Calculated properties

PBE predicts that orthorhombic Fe2Ga (Cmmm, No. 65) has a DOS within ~0.4 eV of EF of 0.673 states/eV per atom and a largest atomic spin magnetic moment of 2.211 Bohr magnetons.

PBE predicts that tetragonal O6PbSr2Ti (P4/mmm, No. 123) has a calculated electronic band gap of 0.20 eV.

MACE-MPA-0 (machine-learned potential) gives hexagonal diiron silicide (P63/mmc, No. 194) an average volume per atom of 11.1 Å^3/atom.

GFN1-xTB (tight binding) predicts that TiMo3S8 (P-6m2) (remark: doubtful: it relaxed to a cell whose proportions differ from the given one's by over 8%) has an average volume per atom of 17.8 Å^3/atom.

In experiments on unstrained CaMg2Sb2 (P-3m1), the volume is 28.51 Å³/atom (diffraction). PET-OMAD-S+D3(BJ) (machine-learned potential) gives trigonal CaMg2Sb2 (P-3m1, No. 164) (-1% axial strain in the [11-20] direction) an average volume per atom of 26.2 Å^3/atom.

Experimentally, AlGaO3 (alloy, R-3c) has a band gap of 6.45 eV (film, XPS energy-loss onset). HSE06@PBE predicts that rhombohedral AlGaO3 (R3c, No. 161) (-1% axial strain in the [0001] direction) has a calculated electronic band gap of 5.35 eV.

Experiment gives LiTaO3 (R3c) a smallest direct gap of 4.9 eV (298 K). HSE06@PBE gives ferroelectric LiTaO3 (R3c) a calculated minimum direct energy gap of 5.653 eV.

r2SCAN predicts that monoclinic Ge7Se6Te (C2/m, No. 12) has a ΔHf of -0.11 eV/atom.

PBEsol predicts that orthorhombic CGeSiSn (Pmm2, No. 25) has an average volume per atom of 17.9 Å^3/atom.

PBEsol gives rhombohedral sodium chromite (R-3m, No. 166) a magnetization M of 0.75 μB per atom.

PBE predicts that NbSiC2 (P3m1) (P3m1 order with 12% unlike pairs) (remark: doubtful: it includes the strain energy of another functional's geometry) has a ΔE relative to the P3m1 ordered structure (25% unlike pairs) of -45.31 meV atom⁻¹.

vdW-DF-cx gives Sc5InN6 (P4/mmm) (remark: without LO-TO splitting) a maximum zone-center phonon frequency (no LO-TO splitting) of 643 cm-1.

r2SCAN gives NaMoO3 (R-3c) (started as R-3c) a DOS within ~0.2 eV of EF of 0.214 states/eV per atom.

Measurements on unstrained ZnV2O6 (C2/m) find a band gap of 2.09 eV (powder, diffuse reflectance). r2SCAN gives brannerite-type zinc metavanadate (C2/m, No. 12) (ε_biax = -2.4% in the (001) plane, all other strains zero) a calculated electronic band gap of 2.47 eV.

LDA predicts that Ga2AlSbAs2 (P3m1) (remark: without LO-TO splitting) has a maximum zone-center phonon frequency (no LO-TO splitting) of 369 cm-1.

PET-MAD-S 1.6 (machine-learned potential) predicts that hexagonal indium monotelluride (P63/mmc, No. 194) (remark: doubtful: it includes the strain energy of another functional's geometry) has an E − E(R3m) of 136.1 meV atom⁻¹.

r2SCAN predicts that monoclinic Ga2N3Y (P21/m, No. 11) has an electron band mass of 0.26 m0.

SevenNet-l3i5 (machine-learned potential) gives tetragonal SSeSn2 (P4/nmm, No. 129) a ΔHf of -0.41 eV/atom.

As measured, HgSe (tiemannite, F-43m) at ambient pressure has a density of 8.3 g/cm³. As measured, HgSe (zinc blende, F-43m) at ambient pressure has a = 6.07 Å (300 K). PBEsol predicts that tiemannite (mercury selenide) (P = 2 GPa) has a unit-cell parameter a of 6.059 Å, a D_calc of 8.348 g/cm³, a mean distance to the closest neighbouring atom of 2.624 Å, a smallest first-neighbour distance of mercury of 2.624 Å, a longest Hg bond length in the first coordination shell of 2.624 Å and a relative change in volume ΔV/V0 of -3.471 %.

r2SCAN predicts that rhombohedral Al2PSb (R3m, No. 160) (P = 8 GPa) has a unit-cell parameter a of 3.979 Å, a lattice constant c of 19.68 Å, a D_calc of 3.817 g/cm³, a mean distance to the closest neighbouring atom of 2.381 Å, a smallest first-neighbour distance of antimony of 2.521 Å and a longest Sb bond length in the first coordination shell of 2.573 Å.

PBEsol predicts that trigonal Ge9Si2Sn (P3m1, No. 156) (+2.4% biaxial strain parallel to (0001)) has a unit-cell parameter a of 4.117 Å, a lattice constant c of 19.79 Å, a D_calc of 4.736 g/cm³, a mean distance to the closest neighbouring atom of 2.473 Å, a smallest first-neighbour distance of germanium of 2.433 Å and a longest Ge bond length in the first coordination shell of 2.653 Å.

r2SCAN predicts that rhombohedral AlN4Ti3 (R-3m, No. 166) has a ΔHf of -1.78 eV/atom.

MACE-MPA-0 (machine-learned potential) gives tetragonal Co2HfSi2 (I4/mmm, No. 139) (-1.6% biaxial strain parallel to (001)) an average volume per atom of 13.3 Å^3/atom.

optB86b-vdW predicts that tetragonal IrRu2Ti (P4/mmm, No. 123) (remark: doubtful: it includes the strain energy of another functional's geometry) has a ΔHf of -0.13 eV/atom.

MACE-MPA-0 (machine-learned potential) gives orthorhombic O3PdSr2 (Immm, No. 71) (+0.75% biaxial strain parallel to (100)) a wavenumber of the lowest-lying optical phonon at the Brillouin zone centre (negative if imaginary) of -67.74 cm-1.

PBE0 gives Cs2LiScCl6 (Fm-3m) (at 4 GPa) a calculated minimum direct energy gap of 6.179 eV.

LDA gives rhombohedral MoSTe (R3m, No. 160) (+3.6% biaxial strain parallel to (0001)) (remark: doubtful: the gap is so narrow that the bands may be crossed or inverted) a calculated electronic band gap of 0.08 eV.

r2SCAN+rVV10 predicts that rhombohedral Bi2PbSi (R3m, No. 160) (P = 2 GPa) (remark: doubtful) has a DOS within ~0.2 eV of EF of 0.563 states/eV per atom and an average Fermi velocity of 9.261 10⁵ m/s.

PET-OMat-S (machine-learned potential) gives Al2NP (R3m) (+1.6% uniaxial strain along [1-100], other dimensions held) a wavenumber of the lowest-lying optical phonon at the Brillouin zone centre (negative if imaginary) of 149.7 cm-1.

PBE gives monoclinic Bi2Ge2Te5 (Cm, No. 8) (+2% biaxial strain parallel to (100)) (remark: doubtful: the gap is so narrow that the bands may be inverted) a direction-averaged hole mass mh (harmonic mean) of 0.402 m0.

WC predicts that monoclinic Se4WZr (P2/m, No. 10) has a DOS within ~0.2 eV of EF of 0.541 states/eV per atom.

r2SCAN gives trigonal AlF9Fe2 (P-3m1, No. 164) a magnetization M of 0.00 μB per atom.